compound, symmetry, system, experimental value, method, result
LaMgSn(210), No. 62, -, -, r2SCAN meta-GGA, surface energy σ 0.81 J/m2
Ba2Y8Fe13, P-3m1, -, -, r2SCAN meta-GGA, heat of formation 0.10 eV per atom
PdRhO4(10-1), No. 10, -, -, r2SCAN meta-GGA, WF 7.11 eV
Ag5Au4Al, No. 83, -, -, r2SCAN meta-GGA, mass per unit volume 13.16 g cm⁻³; formation energy with respect to competing phases 30 meV per atom; cohesive energy Ec 3.28 eV per atom; DOS(EF) 0.27 per eV per atom
Ta3C2, No. 194, -, -, r2SCAN meta-GGA, calculated band-gap energy 0.00 eV
Sc3V7C8, No. 87, -, -, DFT (PBEsol), mass per unit volume 5.09 g cm⁻³; formation energy with respect to competing phases 16 meV per atom; DOS(EF) 0.35 per eV per atom
KTlAl2As4S10(110), No. 1, -, -, r2SCAN meta-GGA, surface energy σ 0.23 J/m2
NbCrSi, No. 189, -, "density 6.6 g/cm³ (Fe2P type, direct density measurement)", r2SCAN meta-GGA, mass per unit volume 6.53 g cm⁻³; formation energy with respect to competing phases 29 meV per atom; cohesive energy Ec 5.33 eV per atom; DOS(EF) 0.48 per eV per atom
TiMnSb, Pnma, -, -, r2SCAN meta-GGA, heat of formation -0.39 eV per atom
Na2HfMoO6, No. 163, -, -, r2SCAN meta-GGA, K0 73 GPa
Sr7Ru2O12, No. 18, -, -, r2SCAN meta-GGA, heat of formation -2.43 eV per atom
Ir2FeGa(110), No. 225, -, -, "learned potential, on a structure that it relaxed and DFT didn't", machine-learning force field (MLFF) adsorption energy ΔE_ads of H at a geometry relaxed only with the MLFF -0.70 eV
plumbous oxide, No. 62, -, PbO (P4/nmm): volume 19.84 Å³/atom (diffraction), r2SCAN+rVV10, volume 18.8 Å³/atom
Na3BaMo4O12, Im-3, (111) surface, -, r2SCAN meta-GGA, surface energy σ 1.27 J/m2
LaYCdSe4(110), No. 74, -, -, r2SCAN+rVV10, surface energy σ 0.57 J/m2
Nb2CrB2, No. 127, -, -, r2SCAN meta-GGA, K0 268 GPa